Simulation summary

formula & space group & case & functional & result & experimental value \\
\hline
CsRh4Al2Si2 & P4/mmm & - & r²SCAN & ρ 6.26 g/cm³; energy relative to competing phases 174 meV per atom; cohesive energy 5.05 eV atom⁻¹; electronic DOS g(E$_F$) 0.35 per eV per atom & - \\
Sb$_2$O$_3$ & #14 & without spin polarization & r2SCAN+rVV10 & cell volume per atom 17.3 Å^3/atom & Sb2O3 (Fd-3m): volume = 17.17 Å³/atom (diffraction) \\
Co$_6$O$_{12}$H$_5$ & #2 & - & r2SCAN+U & cell volume per atom 8.0 Å^3/atom & - \\
Zr$_3$Fe$_4$Al$_{12}$ & #194 & - & r²SCAN & shear modulus 95 GPa; Young's modulus (Y) 224 GPa & - \\
(101)-oriented BeGa$_2$SiN$_4$ surface & #121 & - & r²SCAN & γ$_{surf}$ 2.67 J m⁻² & - \\
ReAl$_2$Si & #102 & - & r2SCAN+rVV10 & cell volume per atom 16.5 Å^3/atom & - \\
CaYAlTiO6 & Pc & - & r²SCAN & cell volume per atom 10.6 Å^3/atom & - \\
GaNb$_4$Se$_9$ & #156 & - & r2SCAN+rVV10 & ΔE$_f$ -0.77 eV atom⁻¹ & - \\
YSiTe$_3$ & #148 & - & r2SCAN+rVV10 & cell volume per atom 33.2 Å^3/atom & - \\
CrHf2N4 & Pbam & - & r²SCAN & bulk elastic modulus 257 GPa & - \\
CaReO$_4$ & #14 & - & r²SCAN & cell volume per atom 13.4 Å^3/atom & - \\
(001)-oriented Ba$_4$O(O$_2$)$_3$ surface & #99 & - & r²SCAN & γ$_{surf}$ 0.40 J m⁻² & - \\